{"formula": "cubic UN", "case": "on the r2SCAN structure", "xc": "RPA", "formation energy per atom [eV atom⁻¹]": -1.31, "expt.": "formation enthalpy = -290.8 kJ/mol, or -1.507 eV/atom (298 K)"}
{"formula": "ScAg2", "sg": "I4/mmm", "xc": "PBEsol", "formation energy per atom [eV atom⁻¹]": -0.34}
{"formula": "In2Te3", "sg": "Imm2", "xc": "MACE-MPA-0 (a learned potential that was trained on PBE), at its own relaxed structure and not DFT's", "formation energy per atom [eV atom⁻¹]": -0.34, "expt.": "In2Te3 (F-43m): formation enthalpy = -191.7 kJ/mol"}
{"formula": "rock-salt NbC", "xc": "PBE", "formation energy per atom [eV atom⁻¹]": -0.55, "expt.": "formation enthalpy = -139.8 kJ/mol (fcc, 298 K)"}
{"formula": "K3GdF6", "sg": "P21/c", "xc": "vdW-DF-cx", "formation energy per atom [eV atom⁻¹]": -3.37}
{"formula": "tetradymite-type Sb2Te2Se", "xc": "PBE0", "formation energy per atom [eV atom⁻¹]": -0.17}
{"formula": "full-Heusler Ni2NbGa", "xc": "PBEsol", "formation energy per atom [eV atom⁻¹]": -0.38}
{"formula": "FeSb2O4", "sg": "P42/mbc", "xc": "PBE0", "formation energy per atom [eV atom⁻¹]": -1.40}
{"formula": "Bi2Mo2O9", "sg": "P21/c", "xc": "MS2", "formation energy per atom [eV atom⁻¹]": -1.73}
{"formula": "MnB4", "sg": "P21/c", "xc": "vdW-DF3-opt2", "formation energy per atom [eV atom⁻¹]": -0.31}
{"formula": "hexagonal Na3Sb", "sg": "P63/mmc", "xc": "BLYP", "formation energy per atom [eV atom⁻¹]": -0.54, "expt.": "formation enthalpy = -227 kJ/mol (hexagonal, 298 K)"}
{"formula": "Bi2Ge3O9", "sg": "P63/m", "xc": "r2SCAN, corrected for spin-orbit coupling", "formation energy per atom [eV atom⁻¹]": -1.58}
{"formula": "A15 Mo3Si", "sg": "Pm-3n", "xc": "PBEsol", "formation energy per atom [eV atom⁻¹]": -0.37, "expt.": "formation enthalpy = -125.2 kJ/mol (single crystal, 298 K)"}
{"formula": "stolzite (PbWO4)", "xc": "SCAN", "formation energy per atom [eV atom⁻¹]": -2.04, "expt.": "formation enthalpy = -1121 kJ/mol, or -1.9369 eV/atom (298 K)"}
{"formula": "Y3Fe5O12", "sg": "Ia-3d", "xc": "HSEsol", "formation energy per atom [eV atom⁻¹]": -2.59, "expt.": "formation enthalpy = -4980 kJ/mol (cubic garnet, powder, 298 K, oxide melt drop solution calorimetry)"}
{"formula": "lacunar spinel GaNb4S8", "xc": "PBE", "formation energy per atom [eV atom⁻¹]": -1.03}
{"formula": "orthorhombic GdFeO3", "xc": "rev-vdW-DF2", "formation energy per atom [eV atom⁻¹]": -2.57, "expt.": "formation enthalpy = -1360 kJ/mol (298.15 K, solid-state electrochemical cells and DSC)"}
{"formula": "Pb3Bi2S6", "sg": "Cmcm", "xc": "r2SCAN", "formation energy per atom [eV atom⁻¹]": -0.55}
{"formula": "Sr2SnSe5", "sg": "P21212", "xc": "PBE", "formation energy per atom [eV atom⁻¹]": -1.18}
{"formula": "SiP2O7", "sg": "Pa-3", "xc": "vdW-DF-cx", "formation energy per atom [eV atom⁻¹]": -2.33}
{"formula": "hexagonal perovskite Ba5Nb4O15", "xc": "LDA", "formation energy per atom [eV atom⁻¹]": -3.30}
{"formula": "wurtzite CdS", "sg": "P63mc", "xc": "HSEsol", "formation energy per atom [eV atom⁻¹]": -0.76, "expt.": "formation enthalpy = -144 kJ/mol (298 K)"}
{"formula": "ferberite (FeWO4)", "sg": "P2/c", "xc": "LDA", "formation energy per atom [eV atom⁻¹]": -2.02, "expt.": "formation enthalpy = -1155 kJ/mol (298 K)"}
{"formula": "orthorhombic SiP", "sg": "Cmc21", "xc": "r2SCAN+D3", "formation energy per atom [eV atom⁻¹]": -0.17, "expt.": "formation enthalpy = -62 kJ/mol, or -0.321 eV/atom (298 K, relative to white phosphorus)"}
{"formula": "alpha-BiB3O6", "sg": "C2", "xc": "optB86b-vdW", "formation energy per atom [eV atom⁻¹]": -2.25}
{"formula": "Heusler Rh2CuSn", "sg": "Fm-3m", "xc": "PBEsol", "formation energy per atom [eV atom⁻¹]": -0.35}
{"formula": "A15 Nb3Ge", "xc": "r2SCAN+rVV10", "formation energy per atom [eV atom⁻¹]": -0.35}
{"formula": "fluorite CdF2", "sg": "Fm-3m", "xc": "r2SCAN+rVV10", "formation energy per atom [eV atom⁻¹]": -2.53, "expt.": "formation enthalpy = -700 kJ/mol (298 K, thermochemical tables)"}
{"formula": "BaCuSF", "sg": "P4/nmm", "xc": "PBE+D3", "formation energy per atom [eV atom⁻¹]": -2.10}
{"formula": "sulvanite Cu3NbS4", "sg": "P-43m", "xc": "PBE+D3", "formation energy per atom [eV atom⁻¹]": -0.54}
{"formula": "RbAg2SbS4", "sg": "P3221", "xc": "vdW-DF-cx", "formation energy per atom [eV atom⁻¹]": -0.38}
{"formula": "Pt5Se4", "sg": "P21/c", "xc": "r2SCAN+D3", "formation energy per atom [eV atom⁻¹]": -0.37, "expt.": "formation enthalpy = -241.67 kJ/mol"}